{"compound": "Pd1 Sn1 U1", "space_group": "P6_3/mmc", "observed": "Pd1 Sn1 U1 (antiferromagnetic phase, P63mc): ordered moment = 2 μB (for U)", "method": "GGA-PBEsol", "electronic DOS in a window of about ±0.4 eV centered on the Fermi energy [states/eV per atom]": 1.478, "spin polarization near the Fermi level [%]": 48.96, "maximum spin magnetic moment on a single atom [μB]": 2.136}
{"compound": "Ag3 Cu4", "space_group": "I4mm", "system": "substitutional Zn impurity at the Cu site (site 2 of 4), x_Zn = 12.5%", "method": "r2SCAN meta-GGA", "electronic DOS in a window of about ±0.4 eV centered on the Fermi energy [states/eV per atom]": 0.283}
{"compound": "ScAu2Zn", "space_group": "Fm-3m", "method": "GGA-PBEsol", "electronic DOS in a window of about ±0.4 eV centered on the Fermi energy [states/eV per atom]": 0.466}
{"compound": "Ba8 Pt3 Rh1", "space_group": "R-3m", "system": "neutral interstitial O atom, supercell size: 24 atoms", "method": "MS0", "electronic DOS in a window of about ±0.4 eV centered on the Fermi energy [states/eV per atom]": 0.574}
{"compound": "C5 Nb1 Si3 W1", "space_group": "P3m1", "method": "GGA-PBEsol", "electronic DOS in a window of about ±0.4 eV centered on the Fermi energy [states/eV per atom]": 0.303}
{"compound": "V2 W1", "space_group": "Fd-3m", "method": "DFT-LDA", "electronic DOS in a window of about ±0.4 eV centered on the Fermi energy [states/eV per atom]": 0.705}
{"compound": "Au1 Cu3 Pd2 Pt2", "space_group": "Fmmm", "method": "r2SCAN meta-GGA", "electronic DOS in a window of about ±0.4 eV centered on the Fermi energy [states/eV per atom]": 0.770}
{"compound": "Al1 Fe7", "space_group": "I4/mmm", "system": "substitutional Zn impurity at the Al site, 1-in-4 replacement", "method": "GGA-PBEsol", "electronic DOS in a window of about ±0.4 eV centered on the Fermi energy [states/eV per atom]": 0.991, "spin polarization near the Fermi level [%]": 11.02, "total spin moment per cell [μB]": 56.97, "maximum spin magnetic moment on a single atom [μB]": 2.268}